Calculations on GaIn$_{2}$BAs$_{4}$ (I$\bar{4}$, No. 82) with GGA-PBEsol yield a theoretical density of 5.661 g/cm^3, a mean nearest-neighbor separation of 2.281 Å, a unit cell dimension a of 5.689 Å, a c lattice constant of 11.05 Å and a mean bond length between the B site and its 4 nearest neighbours of 2.104 Å.

Calculations on Cu3Au-type MnPd$_{3}$ with r²SCAN yield an average volume per atom of 15 Å^3/atom. As measured, MnPd3 (I4/mmm) has a volume of 14.83 Å³/atom (diffraction).

With r²SCAN, we obtain for ordered Si$_{0.5}$Ge$_{0.5}$ (P$\bar{6}$m2, No. 187) (remark: without LO-TO splitting) a top zone-centre optical mode of 471 cm⁻¹. Experiment gives Si0.5Ge0.5 (diamond-type random alloy, Fd-3m) a highest zone-centre phonon of 490 cm⁻¹ (film, 300 K, Raman scattering).

With r²SCAN, we obtain for ordered Ga$_{0.5}$Al$_{0.5}$Sb (Cm, No. 8) (ordering with Cm symmetry, 39% of pairs unlike) an E$_{form}$ of -0.2 eV per atom.

Calculations on In$_{6}$NSb$_{5}$ (P$\bar{4}$m2, No. 115) with PET-OMat-S (machine-learned potential) (remark: without LO-TO splitting) yield a top zone-centre optical mode of 284 cm⁻¹.

Calculations on Al4P3As (Amm2) (-1.2% uniaxial strain along [010]) with PET-OMAD-S+D3(BJ) (machine-learned potential) yield an average volume per atom of 20 Å^3/atom.

Calculations on a sheet of Bi4Sb2Se9 with GGA-PBEsol yield an electron band mass of 0.11 m0.

With LDA (VWN), we obtain for MoZnSr$_{2}$O$_{6}$ (Fm$\bar{3}$m, No. 225) (biaxial ε$_{∥}$ = -3%, (110) plane) (remark: doubtful) an electron band mass of 1.45 m0.

Calculations on wurtzite MgO (P63mc) (-2.4% uniaxial strain along [1-100]) with GGA-PBE yield a frequency of the lowest Γ-point optical mode (negative values denote imaginary frequencies) of 174.8 cm⁻¹.

Calculations on wurtzite InN with GGA-PBE yield an average volume per atom of 16 Å^3/atom. As measured, it has a volume of 15.39 Å³/atom (diffraction).

With PBE+D3(BJ), we obtain for ScB$_{5}$N$_{6}$ (R32, No. 155) (using the AlB$_{5}$N$_{6}$ cell parameters) a mean nearest-neighbor separation of 1.477 Å and a mean bond length between the Sc site and its 3 nearest neighbours of 1.914 Å.

With GGA-PBEsol, we obtain for TaScB$_{2}$ (Pmn2$_{1}$, No. 31) a N(E) within ~0.2 eV of E$_{F}$ of 0.514 states/eV per atom.

With HSE06@PBE, we obtain for gamma-P$_{3}$N$_{5}$ (biaxial ε$_{∥}$ = -1.2%, (001) plane) a theoretical E$_{g}$^dir of 4.731 eV.

Calculations on CdCo$_{3}$N (Pm$\bar{3}$m, No. 221) (treated as non-magnetic) with GGA-PBE yield a N(E) within ~0.4 eV of E$_{F}$ of 1.322 states/eV per atom.

With r²SCAN, we obtain for L12 Ga$_{3}$Sc (remark: doubtful) a frequency of the lowest Γ-point optical mode (negative values denote imaginary frequencies) of 110.2 cm⁻¹.

With rSCAN, we obtain for Fe$_{3}$LaSi$_{2}$ (P6/mmm, No. 191) (biaxial ε$_{∥}$ = +2.4%, (0001) plane) a theoretical electronic band gap of 0.0 eV.

Calculations on ordered PbTe$_{0.5}$Se$_{0.5}$ (P4/mmm, No. 123) with rev-vdW-DF2 yield a unit cell dimension a of 4.494 Å, a c lattice constant of 6.357 Å, a theoretical density of 8.031 g/cm^3 and a mean nearest-neighbor separation of 3.178 Å.

With PET-OMat-S (machine-learned potential), we obtain for V$_{2}$MgO$_{4}$ (Imma, No. 74) (sheared by +4.5% between the [100] and [001] axes) an E$_{strain}$ of 6.881 meV atom⁻¹ and a shear stress of 4.031 GPa.

With PET-OMat-S (machine-learned potential), we obtain for coesite (SiO2) (C2/c) (+0.75% biaxial strain in the (001) plane) an E$_{strain}$ of 0.872 meV atom⁻¹ and an average in-plane stress (σ$_{xx}$ + σ$_{yy}$)/2 (tensile > 0) of 1.537 GPa.

With GGA-PBE, we obtain for Pd$_{2}$As (Cmc2$_{1}$, No. 36) an average volume per atom of 16 Å^3/atom. In the lab, it shows a volume of 14.98 Å³/atom (diffraction).

With GGA-PBEsol, we obtain for Zr3ScN (Cmcm) a N(E) within ~0.2 eV of E$_{F}$ of 0.652 states/eV per atom.

With LDA, we obtain for CrTiCa$_{2}$O$_{6}$ (P4/mmm, No. 123) (remark: doubtful: it includes the strain energy of another functional's geometry) an E$_{form}$ of -3.2 eV per atom.

With GW (G0W0 from PBE), we obtain for Mo2Se3Te (P3m1) (+1.5% biaxial strain in the (0001) plane, other dimensions held) (remark: doubtful) a theoretical electronic band gap of 0.8 eV. When Mo2Se3Te (alloy, P63/mmc) is measured, the optical gap is 1.42 eV (1 layer, photoluminescence peak).

Calculations on FeMn$_{2}$CGa (P4/mmm, No. 123) with GGA-PBEsol yield a net magnetic moment μ of 0.7 Bohr magnetons per atom.

With GW (G0W0 from PBE), we obtain for ordered Ca$_{0.5}$Ba$_{0.5}$HfO$_{3}$ (Amm2, No. 38) a theoretical E$_{g}$^dir of 5.569 eV.

Calculations on rhombohedral TiBaO$_{3}$ (biaxial ε$_{∥}$ = -3%, (0001) plane) with PET-OMAD-S (machine-learned potential) yield an E$_{strain}$ of 24.96 meV atom⁻¹ and an average in-plane stress (σ$_{xx}$ + σ$_{yy}$)/2 (tensile > 0) of -11.15 GPa.

With r²SCAN, we obtain for ordered W$_{0.5}$Mo$_{0.5}$N (Imm2, No. 44) (+0.5% uniaxial strain parallel to [100]) a longest Mo bond length in the first coordination shell of 2.214 Å and an average lateral strain of -0.110 %.

With r²SCAN, we obtain for BaSrTi2O6 (Pmm2) (+0.8% uniaxial strain along [001]) an average volume per atom of 13 Å^3/atom.

Calculations on MgZn5Sb4 (P-42m) with r²SCAN (remark: doubtful) yield a N(E) within ~0.2 eV of E$_{F}$ of 0.167 states/eV per atom.

Calculations on AuSbSe2 (R3m) with GGA-PBEsol yield a theoretical density of 8.815 g/cm^3, a mean nearest-neighbor separation of 2.723 Å, a unit cell dimension a of 3.957 Å, a c lattice constant of 19.87 Å and an average distance from the Se site to its first coordination shell of 2.839 Å.

With HSE06@PBE, we obtain for Zn$_{3}$Mg$_{3}$SSe$_{5}$ (Cm, No. 8) (ε$_{biax}$ = +2.25% in the (001) plane, all other strains zero) a theoretical electronic band gap of 2.4 eV.

With PET-OMat-S (machine-learned potential), we obtain for HfGeSi (F222, No. 22) an average volume per atom of 17 Å^3/atom.